First-principles data

Within Ziman's formula (on r²SCAN's electron-phonon coupling, with PBEsol's spin-orbit correction), CsY4BiTe4 in R3m (spin-orbit: if heavy) is found to have a temperature coefficient of the phonon-limited resistivity at 300 K (r2SCAN, with any spin-orbit correction) of 0.346 % per K.
Within r²SCAN, Lu2Rh3Al9 in Cmcm is found to have a net magnetic moment μ of 0.00 Bohr magnetons per atom.
Within HSE, InGaP2 in R3m is found to have a calculated direct gap E_g^dir of 1.59 eV, a calculated fundamental gap including spin–orbit effects of 1.55 eV, a density of 4.45 g/cm3 and an energy above the lowest-energy combination of other phases of 39 meV/atom. Measurements on Ga0.5In0.5P (alloy, F-43m) find a band gap of 1.98 eV. Measurements on InGaP2 (alloy, F-43m) find a band gap of 1.9 eV (295 K).
Within r²SCAN, the (01-18) surface of Sn4Bi in R-3m is found to have a work function φ of 4.21 eV.
Within r²SCAN, Tl2GaSn(AsO4)3 in P213 is found to have a volume per atom of 14.2 Å^3/atom.
W2Be2C3 in P63/mmc was studied in r²SCAN, where its modulus of elasticity in shear equals 273 GPa and its E equals 640 GPa.
Within a calculation of effective masses (r²SCAN on HSE06's structure, without spin-orbit coupling), NaBi4Mg2O4F9 in Cc (remark: or more) is found to have a m_h* along the heaviest direction of 50 m₀.
Within HSE, LiBeTaO4 in Pnma is found to have a calculated direct gap E_g^dir of 4.77 eV, a calculated fundamental gap including spin–orbit effects of 4.74 eV, a density of 6.43 g/cm3 and an energy above the lowest-energy combination of other phases of 53 meV/atom.
Within r²SCAN, CsRbCa2H6 in Fm-3m is found to have a formation enthalpy of -0.50 eV/atom.
Within r²SCAN+rVV10, Na7SBr2 in P4/mmm is found to have a net magnetic moment μ of 0.00 Bohr magnetons per atom.
Within HSE, Sn2Ta2O9 in P2/m is found to have a calculated E_gap of 3.69 eV.
The (102) surface of AgHg2AlTe4 in I-42m was studied in r²SCAN+rVV10, where its surface energy per unit area equals 0.36 J m⁻².